Computed values

cubic MnSi (manganese monosilicide) [Pm-3m, no. 221] / PET-OMAD-S (machine-learned potential) (remark: without LO-TO splitting) / top optical phonon 365 cm⁻¹ [lab value: MnSi (P213): highest zone-centre phonon = 447 cm⁻¹ (single crystal, 288 K, Raman scattering)]
CaMgO2 [P3121] / r2SCAN / volume 13.8 Å³ per atom